DFT results

Calculations on a neutral molybdenum-on-selenium antisite (site 4 of 4) in Mo2WNbSe8 (Imm2) (24-atom cell) with optB88-vdW yield a D(E) averaged from about 0.4 eV below to about 0.4 eV above EF of 0.183 states/eV per atom. Calculations on L12 Pd3Fe with hybrid DFT (HSE06) yield a D(E) averaged from about 0.4 eV below to about 0.4 eV above EF of 0.365 states/eV per atom, an electron spin polarization in an energy window around EF of -39.78 % and a maximum site-projected spin moment of 3.846 Bohr magnetons. Experimentally, it has an ordered moment of 2.73 μB (ordered AuCu3 type, for Fe). Calculations on Au4Ni (I4/m) with WC yield a D(E) averaged from about 0.2 eV below to about 0.2 eV above EF of 0.495 states/eV per atom. With BEEF-vdW, we obtain for substitutional copper on the platinum site in GaPtGe (F-43m) (1 in 8) a substitution energy E_sub of 1.40 eV. With DFT (PBEsol), we obtain for As substituting for Se (next to 3 Cu and 1 Mn) in Cu6MnWSe8 (P-4m2) (1 in 16) a calculated energy separation between the highest filled and lowest empty states of 0.000 eV. Calculations on the (11-20) surface plane of LuRbO2 (P6_3/mmc) (5.1 Å film) with r2SCAN+D3(BJ) yield a valence band maximum below the vacuum level of 2.98 eV. With DFT (PBEsol), we obtain for ordered Sr0.75Ca0.25ZrO3 (P-42m) (remark: doubtful: the cell and its end members may not have kept one structure) an energy of mixing ΔE_mix (reference states: SrZrO3 and CaZrO3, both in space group I4/mcm) of 2.313 meV atom⁻¹. Calculations on Al2CuRh2FeTi2 (P-4m2) with hybrid DFT (HSE06) yield a D(E) averaged from about 0.4 eV below to about 0.4 eV above EF of 0.265 states/eV per atom. Calculations on the (11-20) surface of FeCo3 (R-3m) (7.4 Å film) with DFT (r2SCAN) yield an E_surf of 2.60 J/m². Calculations on Au substituting for Pt (next to 2 Ga, 8 Pt and 2 Ti) in TiPt6Ga (P4/mmm) (1 in 24) with DFT (PBEsol) yield a D(E) averaged from about 0.4 eV below to about 0.4 eV above EF of 0.450 states/eV per atom. With hybrid DFT (HSE06), we obtain for substitutional gallium on the aluminum site in Al2Sc6N (Fm-3m) (1 in 8) (remark: doubtful: it includes the strain energy of another functional's geometry) a substitution energy E_sub of -0.31 eV. With HSEsol, we obtain for the (100) surface plane of Sn2ZnBeAs4 (I-42m) (14.4 Å film) a calculated min. direct gap of 0.294 eV. Calculations on the (010) surface plane of CoMoNbTi (Imm2) (4.3 Å film) with DFT (r2SCAN) yield a D(E) averaged from about 0.2 eV below to about 0.2 eV above EF of 1.422 states/eV per atom. Calculations on Nb2Mg3CaN6 (P1) with MS1 yield an E_form of -1.09 eV atom⁻¹. Calculations on Sn2GeTe2Se2 (C2/m) with hybrid DFT (HSE06) yield a calculated Eg of 0.00 eV. With hybrid DFT (HSE06), we obtain for a neutral Ca interstitial in CaIn2SnTe4 (P2/m) (32-atom cell) a D(E) averaged from about 0.4 eV below to about 0.4 eV above EF of 0.309 states/eV per atom. Calculations on the (11-20) surface plane of CuSr2Si (R3m) (6.2 Å film) with MS-B86bl yield a work function Φ of 2.63 eV. Calculations on substitutional antimony on the niobium site in NbNa2F6 (P4_2/mnm) (1 in 4) with DFT (PBEsol) yield a substitution energy E_sub of 1.83 eV. With DFT (r2SCAN), we obtain for a (100)-oriented film of Ni2PtCo3 (about 11 Å thick (on the ordered crystal's own axes), with Cu for the outermost Ni) a work function Φ of 4.41 eV. With HSE03, we obtain for the (001) surface plane of Bi2CaO4 (C2/m) (18.3 Å film) a calculated Eg of 2.91 eV. Calculations on substitutional copper on the tungsten site in D019 Ir3W (1 in 6) with SG4 (remark: doubtful: it includes the strain energy of another functional's geometry) yield a substitution energy E_sub of 1.62 eV. With SCAN+rVV10, we obtain for the (100) surface plane of FeYF6 (C2/m) (13.1 Å film) a maximum site-projected spin moment of 4.289 Bohr magnetons. Calculations on Zn substituting for Ga in YCu4Ga (Cmmm) (1 in 6) with HSEsol yield a D(E) averaged from about 0.4 eV below to about 0.4 eV above EF of 0.378 states/eV per atom. With hybrid DFT (HSE06), we obtain for Pb substituting for Sn (5-fold site) in Sr4Sn4O11 (Pm) (12.5% Pb) a lattice parameter a of 5.815 Å, a cell parameter along the b axis of 7.968 Å, a length of lattice vector c of 5.861 Å, a ⟨dNN⟩ (dopant site, 5-fold coordination) of 2.299 Å and a change in cell volume per atom of 2.729 %. Calculations on Pd8MgCa3 (P1) with MS0 yield a D(E) averaged from about 0.4 eV below to about 0.4 eV above EF of 0.535 states/eV per atom. With DFT (PBEsol), we obtain for Ru6ZrHf5 (Cmmm) a V/N of 16.6 Å3/atom. Calculations on Li substituting for Zn in Zn3Ga2Se6 (R3) (1 in 9) with DFT (r2SCAN) yield a substitution energy E_sub of 0.25 eV. With DFT (r2SCAN), we obtain for the (010) surface plane of NiCo2TiSi2 (P2_1/m) (7.3 Å film) a calculated Eg of 0.00 eV. With LAK, we obtain for the (10-11) surface plane of CeLi2N2 (P-3m1) (10.7 Å film) a valence band maximum below the vacuum level of 3.42 eV. With HSE06+BSE, we obtain for a sheet of Sn3ZnO4 (Amm2) (1 layer) a binding energy Eb of the lowest-energy direct exciton of 1.433 eV and a lowest bright exciton energy of 2.495 eV. With DFT (r2SCAN), we obtain for substitutional antimony on the tin site (next to 3 In, 4 Ni and 2 Rh) in Sn3In3Ni5Rh (Pmm2) (1 in 6) a lattice parameter a of 4.379 Å, a cell parameter along the b axis of 5.232 Å, a length of lattice vector c of 9.141 Å, a ⟨dNN⟩ (dopant site, 9-fold coordination) of 2.811 Å and a change in cell volume per atom of 0.134 %. Calculations on ordered MoReS2.5Te0.5Se (Pm) with r2SCAN+D3(BJ) yield a mass per unit volume of 7.249 g/cm^3, a mean nearest-neighbour distance of 2.423 Å, a lattice parameter a of 5.587 Å, a cell parameter along the b axis of 3.218 Å, a length of lattice vector c of 12.87 Å and a conventional unit cell angle β of 90.89 degrees.